Crystal  Space group  System  Theory  Remark  Result  observed
(001)-oriented ZrCu2Na2S4 surface  C2/m  19.5 Å film  HSE12s  doubtful: the run may have ended in a false, metastable or unconverged electronic or spin state  calculated direct gap E_g,dir 0.909 eV  -
(11-20)-oriented CuCaSb surface  P6_3/mmc  8.8 Å film  PBEsol+D3  -  calculated direct gap E_g,dir 0.848 eV  -
(110)-oriented chalcopyrite In0.5Ga0.5Sb surface  -  11.2 Å film  HSE03  -  calculated direct gap E_g,dir 0.924 eV  bulk In0.5Ga0.5Sb (alloy, F-43m): band gap = 0.34 eV
CsBr3  R-3m  -  HSE06  -  calculated direct gap E_g,dir 3.467 eV  -
(100)-oriented CaLiAs surface  P4/nmm  10.5 Å film  HSE06  -  calculated direct gap E_g,dir 1.361 eV  -
(11-20)-oriented In4CdSb4S surface  R3m  6.8 Å film  HSEsol  -  calculated direct gap E_g,dir 1.095 eV  -
(001)-oriented InSc2N3 surface  Cmcm  4.5 Å film  HSEsol  -  calculated direct gap E_g,dir 2.492 eV  -
(110)-oriented cubic double perovskite InKCs2Cl6 surface  -  15.4 Å film  PBEsol  -  calculated direct gap E_g,dir 3.446 eV  -
(110)-oriented Hg2CdSe2Te surface  Cmc2_1  19.8 Å film  sX-LDA  -  calculated direct gap E_g,dir 0.888 eV  -
(100)-oriented Al2CuAgS4 surface  I-42m  13.3 Å film  sX-LDA  -  calculated direct gap E_g,dir 1.539 eV  -
hexagonal boron nitride  -  -  HSEsol  -  calculated direct gap E_g,dir 5.869 eV  BN (hexagonal (layered), P63/mmc): smallest direct gap = 6.42 eV (film, 300 K, photocurrent excitation spectroscopy)
Pb3Sn2S3Se2  I4mm  (100) surface, 8.4 Å film  HISS  -  calculated direct gap E_g,dir 1.582 eV  -
PbFAt  P4/nmm  two-dimensional structure, 2 layers  r²SCAN+rVV10  -  calculated direct gap E_g,dir 2.064 eV  -
ZnSrAsF  -  (100) thin film, about 8 Å thick, with Sb for the outermost As  vdW-DF2  -  calculated direct gap E_g,dir 0.401 eV  -
(11-20)-oriented AuBa2P surface  R3m  11.4 Å film  HSE06  -  calculated direct gap E_g,dir 1.209 eV  -
(010)-oriented Bi2AgS3F surface  P2_1/m  7.9 Å film  r²SCAN+D4  -  calculated direct gap E_g,dir 1.512 eV  -
YbHgSn  P63mc  (11-20) surface, 7.2 Å film  HSE06  doubtful  calculated direct gap E_g,dir 0.303 eV  -
(110)-oriented zincblende beryllium polonide surface  -  6.2 Å film  r2SCAN  -  calculated direct gap E_g,dir 2.177 eV  -
(100)-oriented Sr3SiCl2 surface  Immm  12.2 Å film  HISS  -  calculated direct gap E_g,dir 0.666 eV  -
Cd3Zn2Te5  Cm  -  HISS  -  calculated direct gap E_g,dir 2.018 eV; reciprocal of the direction-averaged inverse hole effective mass 0.242 m_e  Zn0.40Cd0.60Te (alloy, F-43m): band gap = 1.84 eV (film, 4.5 K, exciton photoluminescence plus binding energy)
(100)-oriented InCd2CuS4 surface  I-42m  5.6 Å film  HSE06  -  calculated direct gap E_g,dir 2.473 eV  -
(100)-oriented CuYOSe surface  P4/nmm  5.8 Å film  HSE06  -  calculated direct gap E_g,dir 1.226 eV  bulk CuYOSe (tetragonal layered LaCuOS-type, P4/nmm): band gap = 2.58 eV (powder, diffuse reflectance)
(010)-oriented ordered Cd0.2Hg0.8S surface  Cm  8.3 Å film  HSE06  -  calculated direct gap E_g,dir 1.679 eV  -
(010)-oriented ordered In0.6Ga0.4As0.8Sb0.2 surface  Cm  4.2 Å film  HISS  -  calculated direct gap E_g,dir 2.425 eV  -
(100)-oriented AlCsTe2 surface  I4/mcm  4.5 Å film  HSE06  -  calculated direct gap E_g,dir 3.080 eV  -
CdSbO2F  P2_1/m  two-dimensional structure, 2 layers  r²SCAN+D3(BJ)  -  calculated direct gap E_g,dir 2.556 eV  -
(11-20)-oriented ZnCaSbH surface  R-3m  4.3 Å film  r2SCAN  -  calculated direct gap E_g,dir 2.017 eV  -
Ge2Si  P-3m1  -  HSE06  -  calculated direct gap E_g,dir 1.105 eV  -
YMoN3  P21/m  (110) surface, 11.9 Å film  PBEsol  -  calculated direct gap E_g,dir 1.394 eV  -
Sn3Zr2S7Se3  Cm  -  r²SCAN+rVV10  -  calculated direct gap E_g,dir 1.339 eV  -
scandium oxychloride  Pmmn  two-dimensional structure, 2 layers  HISS  -  calculated direct gap E_g,dir 6.905 eV  -
BiSF  Pnma  -  HISS+SOC  -  calculated direct gap E_g,dir 2.475 eV  -